First-principles data

MACE-MPA-0 (machine-learned potential) predicts that the (010) surface of Ni2GeSi (space group Pmc21) (17.2 Å film) has a surface energy σ of 1.86 J/m2.
MACE-MPA-0 (machine-learned potential) gives Cd₂Zn₂SnGeO₈ (space group #25) a transverse sound velocity v_t of the polycrystalline aggregate of 2.759 km/s and a Debye temperature derived from elastic moduli of 394.0 K.
SevenNet-l3i5 (machine-learned potential) predicts that Al₃GaTe₃Se (space group #71) has a formation energy per atom of -0.24 eV per atom.
DFT (PBE) predicts that ScIn₃O₆ (space group #146) has a mean electronic dielectric constant ε_∞ of 4.873 and an orientationally averaged refractive index in the long-wavelength limit of 2.208.
WC gives neutral interstitial B in FeAl₆ (space group #63) (28 atoms/cell) an average DOS within approximately ±0.4 eV of the Fermi level of 0.373 states/eV per atom.
LAK gives the (112̄0) surface of layered lithium cobalt oxide (5.6 Å thick) a theoretical minimum direct energy gap of 0.721 eV.
DFT (PBEsol) gives Mn₂GaB (space group #31) a formation energy per atom of -0.06 eV per atom.
PBEsol+D3 predicts that a neutral vacancy on the Sb sublattice (site 3 of 5) in Ga₄AlSb₅ (space group #8) (30 atoms/cell) (remark: doubtful) has a M_tot per cell of 0.332 μB and a maximum local spin moment of 0.056 μB.
HSE06@PBE predicts that the (100) surface of In₃Ga₂AlP₆ (space group #5) (18.0 Å thick) has a CBM depth below vacuum of 3.89 eV.
r2SCAN+rVV10 gives FeS (iron(II) sulfide) (space group #129) an average DOS within approximately ±0.2 eV of the Fermi level of 0.449 states/eV per atom and a mean carrier speed at the Fermi energy of 3.607 10⁵ m/s.
PBE+D3(BJ) gives As2Sb2SeS2Te3 (space group P-1) a formation energy per atom of -0.13 eV per atom.
DFT (PBE) predicts that a neutral vacancy on the Al sublattice in La₃Al₂GaO₉ (space group #164) (45 atoms/cell) has a maximum local spin moment of 0.335 μB.
optB88-vdW gives the (110) surface of BaSrO₂ (space group #123) (8.2 Å thick) an ionization energy of 3.35 eV.
r2SCAN meta-GGA predicts that TaPtS₃Se (space group #6) has an average DOS within approximately ±0.2 eV of the Fermi level of 0.544 states/eV per atom.
In experiments on BN (R3m), the optical gap is 6.15 eV (film, 1 layer, 4 K, deep-UV reflectance contrast). PBE0@PBE predicts that a two-dimensional structure of r-boron nitride (number of layers: 2) has a theoretical band-gap energy of 6.41 eV.
In the lab, GaSe (phase not stated) shows an electron affinity of 3.35 eV. rev-vdW-DF2 predicts that a sheet of beta-GaSe (space group P63/mmc) (2 layers) has a CBM depth below vacuum of 4.31 eV.
vdW-DF-cx predicts that a Zn dopant on a Fe site (site 1 of 2) in Fe₂CoPt₂Ni₃ (space group #12) (25% Zn doping) has an average DOS within approximately ±0.4 eV of the Fermi level of 0.952 states/eV per atom, a spin polarisation near the Fermi level of -49.30 %, a M_tot per cell of 16.72 μB and a maximum local spin moment of 2.946 μB.
r2SCAN meta-GGA gives a slab model of the (001) surface of CaCl₂ (calcium chloride) (thickness ≈ 10 Å, Ba substituted for the outermost Ca) a CBM depth below vacuum of 0.72 eV.
r2SCAN meta-GGA predicts that the (101) surface of LaNi₂As₂ (space group #139) (7.6 Å thick) has an electron work function of 4.54 eV.
DFT-LDA predicts that MgZnCl₄ (space group #7) has a theoretical band-gap energy of 4.25 eV.
rev-vdW-DF2 gives a two-dimensional structure of CdCl2-type nickel iodide (space group #166) (number of layers: 4) (remark: not the ground state) a magnetic moment of 0.66 Bohr magnetons per atom.
PBE+D3(BJ) predicts that a two-dimensional structure of ScAsSe₂Te (space group #160) (number of layers: 2) has a mean nearest-neighbour (NN) spacing of 2.717 Å, a geometric thickness (center to center of the outermost atoms) of 15.87 Å and an average spacing between neighboring layers of 9.434 Å.
DFT (PBEsol) gives MgGeN₂ (magnesium germanium nitride) (space group #156) a cell volume per atom of 12.0 A^3/atom.
DFT (PBEsol) predicts that half-Heusler HfNiSi has a cell volume per atom of 15.7 A^3/atom.
DFT (PBE) predicts that a neutral vacancy on the Sn sublattice (3-fold site) in Sn₂CGe (space group #160) (28 atoms/cell) has an average outward displacement of the defect's nearest neighbors of 0.464 Å and a max. displacement of host atoms of 0.571 Å.
r2SCAN meta-GGA gives the (010) surface of SnSi₅C₂ (space group #8) (3.6 Å thick) an ionization energy of 5.19 eV.
DFT (PBEsol) predicts that the (001) surface of rutile molybdenum dioxide (space group #136) (6.3 Å thick) has an average DOS within approximately ±0.2 eV of the Fermi level of 0.322 states/eV per atom.
r2SCAN meta-GGA predicts that WSi₃C₄ (space group #215) has an average DOS within approximately ±0.4 eV of the Fermi level of 0.493 states/eV per atom.
BLYP predicts that a Bi dopant on a Si site (site 3 of 3) in Pt₂Pd₂GeSi₃ (space group #6) ((001) biaxial strain ε_∥ = -1.6% (ordered-cell indexing), 8.33% Bi) has an average DOS within approximately ±0.4 eV of the Fermi level of 0.310 states/eV per atom.
r2SCAN meta-GGA predicts that the (110) surface of HfVO₄ (space group #109) (4.7 Å thick) has a magnetic moment of 0.17 Bohr magnetons per atom.
Experimentally, Bi2Te2Se (R-3m) has a = 4.281, c = 29.922 Å (powder X-ray diffraction) and a density of 7.5 g/cm³ (kawazulite). PBE+D3(BJ) gives Bi2Te2Se (space group R-3m) a cell parameter a of 4.292 Å, a unit-cell edge length c of 29.66 Å, a D_calc of 7.917 g cm⁻³, a mean nearest-neighbour (NN) spacing of 3.054 Å and an average spacing between neighboring layers of 9.886 Å.
DFT (PBEsol) gives Ge₂SiC (space group #8) a cell parameter a of 12.20 Å, a length of lattice vector b of 3.485 Å, a unit-cell edge length c of 6.107 Å and a β angle of the conventional unit cell of 99.75 °.